[r²SCAN] Li5BCH2 (P-6m2): cell volume per atom = 10.0 Å³ per atom
[r²SCAN] AgScO (P4/nmm): cell volume per atom = 15.7 Å³ per atom
[GGA-PBEsol] Ir3Pd3Pt4H2 (P-4m2): cell volume per atom = 12.7 Å³ per atom
[r²SCAN+rVV10] F6 Hg1 Sn1 (R-3): cell volume per atom = 14.5 Å³ per atom
[r²SCAN] Ag3 Nb4 O12 Rb1 (Cm): cell volume per atom = 15.4 Å³ per atom
[r²SCAN] F7 Ge1 K1 Sr1 (C2): cell volume per atom = 15.5 Å³ per atom
[r²SCAN] Ba1 Cu1 S2 Sc1 Se1 (Cmcm): cell volume per atom = 22.6 Å³ per atom
[r²SCAN+rVV10] CdZnSe2 (P-4m2): cell volume per atom = 25.3 Å³ per atom
[rev-vdW-DF2] Ba1 Ga1 Si1 (P-6m2): cell volume per atom = 26.5 Å³ per atom
[r²SCAN] B2O3 (Cmcm): cell volume per atom = 10.0 Å³ per atom [lab value: B2O3 (P3121): volume = 9.05 Å³/atom (diffraction)]
[r²SCAN] Br4 Cu3 Ga3 Se4 (P-4): cell volume per atom = 25.2 Å³ per atom
[r²SCAN] TaWC (P3m1): cell volume per atom = 13.1 Å³ per atom
[r²SCAN+rVV10] CrGeTe3 (chromium germanium tritelluride) (R-3): cell volume per atom = 28.3 Å³ per atom [lab value: volume = 27.36 Å³/atom (270 K, diffraction)]
[r²SCAN] YIn2 (Imma): cell volume per atom = 25.6 Å³ per atom
[r²SCAN+rVV10] ZnHfN2 (P3m1): cell volume per atom = 11.9 Å³ per atom
[r²SCAN] MgPt2Ga (P4/mmm): cell volume per atom = 14.9 Å³ per atom
[r²SCAN] tetragonal moly disilicide: cell volume per atom = 13.4 Å³ per atom [lab value: volume = 13.42 Å³/atom (diffraction)]
[r²SCAN] H3 Ru1 Y1 (Cmcm): cell volume per atom = 10.0 Å³ per atom
[HSE] tetragonal double perovskite Sr2CaWO6: cell volume per atom = 13.8 Å³ per atom [lab value: Sr2CaWO6 (P21/c): volume = 13.84 Å³/atom (293 K, diffraction)]
[r²SCAN+rVV10] Ba2 H6 Os1 (Fm-3m): cell volume per atom = 14.3 Å³ per atom
[r²SCAN+D4] Bi1 C1 I3 O2 (P4mm): cell volume per atom = 34.8 Å³ per atom
[GGA-PBE] Co2 Fe2 Mn1 V1 (P3m1): cell volume per atom = 11.6 Å³ per atom
[GGA-PBEsol] S2 Tl1 Zr1 (R-3m): cell volume per atom = 22.6 Å³ per atom
[r²SCAN+rVV10] Cl1 P1 Zn2 (Pmc21): cell volume per atom = 21.4 Å³ per atom
[r²SCAN+rVV10] Cs2TeO4 (caesium tellurate) (Pnma): cell volume per atom = 22.9 Å³ per atom
[r²SCAN] Cu1 Li2 Zn3 (P-3m1): cell volume per atom = 13.1 Å³ per atom
[r²SCAN+rVV10] Hg1 K2 Te2 (C2/m): cell volume per atom = 40.9 Å³ per atom
[r²SCAN+rVV10] Ba1 Bi2 Li4 Te1 (P4/mmm): cell volume per atom = 26.5 Å³ per atom
[GGA-PBE] C4 Mo1 Ti3 (Pmmm): cell volume per atom = 10.2 Å³ per atom
[r²SCAN] Pt7Al (Fm-3m): cell volume per atom = 15.1 Å³ per atom
[r²SCAN] Ag4 Sb2 Sr1 (R-3m): cell volume per atom = 23.5 Å³ per atom [lab value: volume = 23.19 Å³/atom (295 K, diffraction)]
[r²SCAN] Cu1 Dy3 Ge1 Se7 (P63): cell volume per atom = 23.3 Å³ per atom [lab value: volume = 22.87 Å³/atom (153 K, diffraction)]